L10 NiPt (P4/mmm); WC; N(E) within ~0.2 eV of EF: 1.480 states/eV per atom; average vF: 3.296 10⁵ m/s; spin polarization near the Fermi level: -50.15 %; max. atomic spin moment ms: 0.703 μB [lab value: Ni0.5Pt0.5 (alloy, Fm-3m): ordered moment 0.28 μB (for Ni, magnetic diffuse neutron scattering)]